Experimentally, unstrained CdSe (P63mc) has a volume of 28.05 Å³/atom (diffraction). We ran PBE on wurtzite cadmium selenide (P63mc, No. 186) ((0001) in-plane biaxial strain of -1.2%) and found that its volume is 29.4 Å³ per atom.

We ran PBEsol on CsRbZrBr3I3 (C2, No. 5) and found that its enthalpy of formation is -1.62 eV atom⁻¹.

When NbVO4 (I-4m2, No. 119) (external pressure of 5 GPa) is calculated with PBEsol, the N(E) within ~0.2 eV of EF is 0.528 states/eV per atom and the spin polarisation near the Fermi level is 86.92 %.

When ReAg (Cmmm, No. 65) is calculated with RPBE, the enthalpy of formation is 0.71 eV atom⁻¹.

We ran r2SCAN on TiF2Cl2 (Cmmm) and found that its calculated smallest direct gap is 1.577 eV.

We ran LDA on BaSrHf2O6 (Imm2, No. 44) (external pressure of 20 GPa) and found that its calculated bandgap energy is 3.93 eV.

When Sn2GeSi (R3m, No. 160) is calculated with PBEsol (remark: without LO-TO splitting), the highest phonon wavenumber at q = 0 (without LO–TO splitting) is 365 cm-1.

We ran MACE-MPA-0 (machine-learned potential) on CoVO4 (Cmmm, No. 65) (remark: without LO-TO splitting) and found that its highest phonon wavenumber at q = 0 (without LO–TO splitting) is 620 cm-1.

We ran MACE-MPA-0 (machine-learned potential) on Mn3Fe5 (Cmm2, No. 35) (+2.25% [100]/[001] shear strain) and found that its strain energy per atom is 2.254 meV atom⁻¹ and its shear stress σs is 2.871 GPa.

We ran PBEsol on RuCo2Cu (C2/m) (remark: not the ground state) and found that its a-axis length is 8.344 Å, its b-axis lattice constant is 2.529 Å, its c is 4.384 Å, its D_calc is 10.29 g cm⁻³, its mean nearest-neighbour distance is 2.505 Å and its conventional-cell β is 99.72 degrees.

When MgZnSe2 (P3m1, No. 156) is calculated with LDA, the bulk modulus is 59 GPa.

Experimentally, WSi2 (I4/mmm) has a highest zone-centre phonon of 450 cm⁻¹ (film, Raman scattering). We ran PBEsol on tetragonal WSi2 (I4/mmm) (-2% uniaxial strain along [001]) (remark: without LO-TO splitting) and found that its highest phonon wavenumber at q = 0 (without LO–TO splitting) is 476 cm-1.

We ran r²SCAN+rVV10 on Si6C5Ge (P3m1, No. 156) (remark: doubtful: it includes the strain energy of another functional's geometry) and found that its enthalpy of formation is -0.10 eV atom⁻¹.

When MnCoPtNi (Pmmm, No. 47) (under biaxial strain of -2.25% in the (100) plane, other dimensions fixed) is calculated with WC, the N(E) within ~0.2 eV of EF is 1.026 states/eV per atom, the average electron speed at the Fermi level is 2.714 10⁵ m/s, the spin polarisation near the Fermi level is 39.05 % and the largest single-site spin moment (m_max) is 2.707 μB.

We ran PBE on Ba2TiSnO6 (Pmm2, No. 25) ((001) in-plane biaxial strain of +1.5%) and found that its distance from Ti to its farthest first-shell neighbor is 2.086 Å and its perpendicular strain ε⊥ along the (001) normal is -1.237 %.

When unstrained InAs (F-43m) is measured, the volume is 27.79 Å³/atom (diffraction). We ran PET-OMAD-S+D3(BJ) (machine-learned potential) on zinc-blende InAs (F-43m) (-0.8% biaxial strain in the (001) plane) and found that its volume is 27.2 Å³ per atom.

When GaAl4As5 (R3m, No. 160) is calculated with TPSS, the calculated smallest direct gap is 1.448 eV.

Experimentally, LaAlO3 (Pm-3m) has a = 3.792 Å (cubic, cubic cell). Experimentally, LaAlO3 (perovskite, R-3c) has a density of 6.532 g/cm³ (from unit-cell volume). We ran PBE on cubic perovskite lanthanum aluminate and found that its a-axis length is 3.819 Å, its D_calc is 6.374 g cm⁻³, its mean nearest-neighbour distance is 2.068 Å, its min. Al–1NN distance is 1.910 Å and its distance from Al to its farthest first-shell neighbor is 1.910 Å.

When Ge2BiGa3S8 (C222) is calculated with r2SCAN, the N(E) within ~0.4 eV of EF is 0.152 states/eV per atom.

We ran HSE06@PBE on orthorhombic lanthanum tantalate and found that its calculated smallest direct gap is 5.344 eV.

We ran PBEsol on TaSiC2 (P63mc, No. 186) (external pressure of 5 GPa) and found that its a-axis length is 3.178 Å, its c is 10.88 Å, its D_calc is 8.133 g cm⁻³, its mean nearest-neighbour distance is 1.940 Å and its mean Ta-site bond distance (CN = 4) is 2.059 Å.

We ran PBEsol on SnTiO3 (Amm2, No. 38) (external pressure of 2.5 GPa) and found that its calculated smallest direct gap is 1.768 eV.

When BiGe2GaSe5 (P3m1, No. 156) is calculated with PBEsol, the calculated bandgap energy is 0.15 eV.

We ran HSE06 on Sn3PtS8 (C2/m, No. 12) and found that its calculated bandgap energy is 1.68 eV.